{"formula": "InS", "case": "sheet, +1.5% uniaxial strain in its plane, at right angles to a shortest lattice vector, other dimensions held", "xc": "PBE+SOC", "remark": "doubtful", "mh* (harmonic average over directions) [m0]": 3.032}
{"formula": "Y6ScInN8", "sg": "C2/m", "xc": "PET-MAD-S 1.6 (machine-learned potential)", "E_f [eV per atom]": -1.76}
{"formula": "zirconium nitride (ZrN)", "sg": "P63/mmc", "case": "-1.5% biaxial strain in the (0001) plane", "xc": "LDA", "remark": "doubtful", "mean Fermi speed [10⁵ m/s]": 4.970}
{"formula": "PtNiGeSi", "sg": "P21/m", "case": "+6.75% shear strain between [001] and [010]", "xc": "PBE", "mean nearest-neighbour distance [Å]": 2.383, "minimum first-shell distance around Ni [Å]": 2.356, "longest Ni bond length in the first coordination shell [Å]": 2.775}
{"formula": "lithium hexafluoroarsenate (LiAsF6)", "sg": "R-3", "case": "+2% biaxial strain in the (10-10) plane", "xc": "HSE06@PBE", "calculated energy gap [eV]": 7.37}
{"formula": "Pt5SnPb", "sg": "P4/mmm", "xc": "PBE", "ρ [g/cc]": 16.58, "mean nearest-neighbour distance [Å]": 2.832, "lattice parameter along the a axis [Å]": 4.056, "unit-cell edge length c [Å]": 7.921, "average distance from the Sn site to its 12 nearest neighbors [Å]": 2.850}
{"formula": "lithium osmate (LiOsO3)", "sg": "R-3c", "xc": "r2SCAN+D3(BJ)", "mean density of states in a window of roughly ±0.2 eV centred on EF [states/eV per atom]": 0.520}
{"formula": "InAlPSb", "sg": "R3m", "case": "on the lattice of InGaPSb", "xc": "PBE+SOC", "remark": "doubtful: the gap is so narrow that the bands may be crossed or inverted", "calculated Eg (direct) [eV]": 0.065}
{"formula": "SnSi5", "sg": "Imm2", "xc": "LDA", "average electron effective mass [m0]": 0.26}
{"formula": "Hf3ZrO8", "sg": "Pmm2", "case": "at 6 GPa", "xc": "PBEsol", "lattice parameter along the a axis [Å]": 3.545, "b-axis length [Å]": 7.089, "unit-cell edge length c [Å]": 5.098, "ρ [g/cc]": 9.781, "mean nearest-neighbour distance [Å]": 2.062, "minimum first-shell distance around Hf [Å]": 2.060}
{"formula": "manganese sulfide (MnS)", "sg": "P63/mmc", "xc": "PBE", "remark": "not the ground state", "magnetic moment per atom [μB per atom]": 1.11}
{"formula": "Sn2Ge3SiN8", "sg": "Cm", "xc": "PBEsol", "remark": "without LO-TO splitting", "maximum zone-center phonon frequency (no LO-TO splitting) [1/cm]": 862}
{"formula": "TiTa", "sg": "Pmmn", "xc": "PBEsol", "volume [Å^3/atom]": 17.3}
{"formula": "HfNb5N6", "sg": "R32", "xc": "SCAN", "mean density of states in a window of roughly ±0.4 eV centred on EF [states/eV per atom]": 0.269}
{"formula": "39R-silicon carbide", "case": "-3% biaxial strain in the (11-20) plane", "xc": "MACE-MPA-0 (machine-learned potential)", "E_strain [meV per atom]": 32.15, "average in-plane normal stress (+ tensile, − compressive) [GPa]": -17.02}
{"formula": "h-BN", "sg": "P63/mmc", "case": "+1% biaxial strain in the (0001) plane", "xc": "GW (G0W0@LDA)", "calculated Eg (direct) [eV]": 4.845, "lab value": "BN (hexagonal (h-BN), P63/mmc): smallest direct gap 6.4 eV (film, 300 K, photocurrent spectroscopy)"}
{"formula": "SnBi2Se4", "sg": "I-4m2", "xc": "PET-MAD-S 1.6 (machine-learned potential)", "volume [Å^3/atom]": 29.3}
{"formula": "rock-salt InP", "sg": "Fm-3m", "xc": "rSCAN", "mean density of states in a window of roughly ±0.2 eV centred on EF [states/eV per atom]": 0.493, "mean Fermi speed [10⁵ m/s]": 7.107, "Voigt–Reuss–Hill shear modulus [GPa]": 42.49, "polycrystalline Young's modulus (Hill) [GPa]": 109.3, "energy relative to zinc blende [meV per atom]": 284.9, "lab value": "InP (F-43m): shear modulus 34 GPa, Young's modulus 86 GPa"}
{"formula": "SrPbAsBr", "sg": "Pmm2", "xc": "PBE+D3(BJ)", "mh* (harmonic average over directions) [m0]": 0.843}
{"formula": "Sn2Hg6Se5Te3", "sg": "Pm", "xc": "rVV10", "volume [Å^3/atom]": 27.6}
{"formula": "CdMgCl4", "case": "freestanding sheet, +1.6% biaxial strain in its plane", "xc": "RPBE", "ionisation energy [eV]": 8.08}
{"formula": "gamma-gallium selenide", "sg": "R3m", "xc": "r2SCAN+D4", "E_f [eV per atom]": -0.68, "lab value": "GaSe (phase not stated): formation enthalpy -146.4 kJ/mol (298 K)"}
{"formula": "SnSiO4", "sg": "P2", "case": "+3% uniaxial strain along [100], other dimensions held", "xc": "PBE+D3(BJ)", "average electron effective mass [m0]": 0.48}
{"formula": "SnGe4Si", "sg": "P3m1", "case": "-0.75% biaxial strain in the (11-20) plane", "xc": "PBE", "perpendicular strain ε⊥ along the (11-20) normal [%]": 0.454}
{"formula": "Cs4K2Mn2O7", "sg": "P21/c", "xc": "PBE+U", "E_f [eV per atom]": -1.72}
{"formula": "Ta2Nb2WC5", "sg": "Imm2", "xc": "r2SCAN+rVV10", "mean density of states in a window of roughly ±0.2 eV centred on EF [states/eV per atom]": 0.382}
{"formula": "BaSrZr2O6", "sg": "Fm-3m", "case": "+1.12% shear strain between [110] and [001]", "xc": "LDA", "calculated energy gap [eV]": 3.12}
{"formula": "PbAl2TiO6", "sg": "R32", "xc": "r2SCAN", "E_f [eV per atom]": -2.63}
{"formula": "α-quartz silica", "sg": "P3221", "case": "at 3 GPa", "xc": "PBEsol", "remark": "doubtful", "mh* (harmonic average over directions) [m0]": 3.139}
{"formula": "Hf2SSe3", "sg": "C2", "xc": "LAK", "average electron effective mass [m0]": 1.10}
{"formula": "Hf2V", "sg": "P-6m2", "xc": "PBEsol", "volume [Å^3/atom]": 18.7}
{"formula": "Zr3Mo2WN6", "sg": "P3m1", "xc": "SevenNet-l3i5 (machine-learned potential)", "remark": "without LO-TO splitting", "maximum zone-center phonon frequency (no LO-TO splitting) [1/cm]": 625}